Computed values

HfPtSe4 (P2/m), +2.4% biaxial strain in the (100) plane, other dimensions held by PBE+D3(BJ) -> elastic strain energy 10.29 meV/atom, average in-plane stress (tensile positive) 2.989 GPa
Nb3AsP2 (Cm, no. 8), biaxially strained by -1% in the (010) plane by r²SCAN -> first-shell P bond distance (max.) 2.561 Å, (010) out-of-plane strain 0.888 %
In2AlP3 (P3m1), on the lattice of In2AlAs3 by PET-MAD-S 1.6+D3(BJ) (machine-learned potential) (remark: without LO-TO splitting) -> highest phonon wavenumber at q = 0 (without LO–TO splitting) 395 1/cm
Ti4Co7Ge3Si3 (R3m), at 4 GPa by r²SCAN -> volume 12.2 Å³ per atom
cubic perovskite AgMgF3 (Pm-3m) by PBE+D3(BJ) -> K_0 85 GPa
AlGaLa2O6 (C2/m, no. 12) by DFT-LDA -> theoretical minimum direct band gap 3.977 eV
AlYO3 (I4/mcm, no. 140) by TPSS (remark: doubtful) -> m_h* (harmonic average over directions) 1.944 m0
NbMo2S5Se, two-dimensional structure by GGA-PBE -> average nearest-neighbor distance ⟨d_NN⟩ 2.435 Å, vertical distance between the top and bottom atoms 3.293 Å, unit cell dimension a 3.276 Å, cell length b 17.00 Å, average Nb-site bond length (6 nearest neighbors) 2.464 Å
Al2PSb (R3m, no. 160), shear strain of +2.4% between the [1-100] and [11-20] directions by GGA-PBEsol -> m_h* (harmonic average over directions) 0.224 m0, elastic strain energy 1.879 meV/atom, shearing stress (τ) 0.928 GPa
D022 Al3Nb by r²SCAN -> lowest zone-center optical phonon frequency (negative if imaginary) 175.1 1/cm
TiSe2, two-dimensional structure, in-plane ε_xx = ε_yy = -0.5% by GGA-PBE -> theoretical E_g 0.00 eV
SnZnO3 (C2/m, no. 12), ε_[001] = +4.5%, uniaxial by rigid-ion Morse (force field) -> volume 12.2 Å³ per atom
SiGe (R-3m, no. 166), ε_[11-20] = +2%, uniaxial by GGA-PBEsol (remark: without LO-TO splitting) -> highest phonon wavenumber at q = 0 (without LO–TO splitting) 476 1/cm [observed: Si0.5Ge0.5 (diamond-type random alloy, Fd-3m): highest zone-centre phonon = 490 cm⁻¹ (film, 300 K, Raman scattering)]
CsCl-type MnNi, ε_[111] = -4.5%, uniaxial by DFT-LDA -> density of states within about 0.2 eV of the Fermi energy 0.753 states/eV per atom, average band velocity magnitude at E_F 3.527 10⁵ m/s, spin polarisation near the Fermi level -59.55 %, largest local spin magnetic moment μ_spin 3.527 μ_B, longitudinal stress in uniaxial tension (+) or compression (−) -16.44 GPa
SnSi5Ge6 (C2, no. 5), biaxially strained by +1% in the (010) plane by PET-MAD-S 1.6 (machine-learned potential) -> lowest zone-center optical phonon frequency (negative if imaginary) 80.34 1/cm
ZnCdF4, two-dimensional structure by HSE -> CBM depth below vacuum 4.34 eV
Sr2TiSnO6 (I4/m), -1.2% biaxial strain in the (001) plane by GGA-PBE -> CBM effective mass 0.62 m0
BiSbS3, sheet, +6% biaxial strain in its plane by PBEsol+D3(BJ) -> elastic strain energy 52.21 meV/atom, average in-plane stress (tensile positive) 4.858 N/m
La2ScAlO6 (P4/mmm) by MACE-MPA-0 (machine-learned potential) -> volume 12.3 Å³ per atom
MoTaSe4 (P-6m2, no. 187) by DFT-LDA -> density of states within about 0.2 eV of the Fermi energy 0.446 states/eV per atom
Mg4SSeTe2 (P3m1, no. 156) by GGA-PBEsol -> theoretical E_g 1.64 eV
AgHgAsS3 (Cc) by r²SCAN -> formation enthalpy -0.22 eV per atom
ZrW2N3 (I4/mmm), on the lattice of ZrTi2N3 by PW91 -> density of states within about 0.2 eV of the Fermi energy 0.500 states/eV per atom
V4ZrHfN6 (C2/m, no. 12) by GGA-PBEsol -> volume 9.6 Å³ per atom
Ti2Sn3S10 (C2/m), +2.25% uniaxial strain along [010], other dimensions held by rev-vdW-DF2 -> elastic strain energy 4.388 meV/atom, longitudinal stress in uniaxial tension (+) or compression (−) 2.781 GPa
Ag5Ge2 (R-3m, no. 166), biaxially strained by +1% in the (10-10) plane by RPBE -> theoretical E_g 0.00 eV
LiNaSb2F12 (R-3m, no. 166) by HSE06@PBE -> theoretical minimum direct band gap 7.176 eV
RuCo (Pm-3m, no. 221), fixed CoFe cell by WC -> density of states within about 0.2 eV of the Fermi energy 1.581 states/eV per atom, average band velocity magnitude at E_F 3.314 10⁵ m/s, spin polarisation near the Fermi level -52.92 %, largest local spin magnetic moment μ_spin 1.226 μ_B
Ga2InScO6 (R3, no. 146), shear strain of +4.5% between the [1-100] and [11-20] directions by GGA-PBEsol -> theoretical minimum direct band gap 2.895 eV
AlSb (Pmmn, no. 59), biaxially strained by -0.8% in the (100) plane by GGA-PBEsol -> lowest zone-center optical phonon frequency (negative if imaginary) -30.38 1/cm
GeSiO4 (P321, no. 150), biaxially strained by -0.8% in the (0001) plane by CHGNet 0.3.0 (machine-learned potential) -> elastic strain energy 0.467 meV/atom, average in-plane stress (tensile positive) -0.561 GPa
In3GaP4 (Cm), +1.5% biaxial strain in the (001) plane, other dimensions held by GGA-PBE -> m_h* (harmonic average over directions) 0.108 m0, elastic strain energy 4.806 meV/atom, average in-plane stress (tensile positive) 2.041 GPa